Ca5Se4Te in I4/m by DFT-HSE06 → computed E_g 2.8 eV
hcp gold, -1% axial strain in the [11-20] direction by DFT-r2SCAN → computed E_g 0.0 eV [lab value: unstrained Au (Fm-3m): band gap 0 eV (a metal, no gap)]
GeSi3C4 in P-4m2, -3% axial strain in the [001] direction by HISS → computed E_g 2.6 eV
MgZn4Se2Te3 in I-4m2, +2.4% uniaxial strain along [001], other dimensions held by DFT-r2SCAN → computed E_g 1.6 eV
CuZrGe in I4/mmm by DFT-HSE06 → computed E_g 0.0 eV
Ni5Ge in C2/m by DFT-PBEsol → computed E_g 0.0 eV
K2Na2MgZn3P4 in Fmm2, +2% uniaxial strain along [100] by DFT-r2SCAN → computed E_g 1.3 eV
AgCuBr6 in P312 by AM05+U (remark: doubtful: it relaxed to a cell whose proportions differ from the given one's by over 8%) → computed E_g 0.0 eV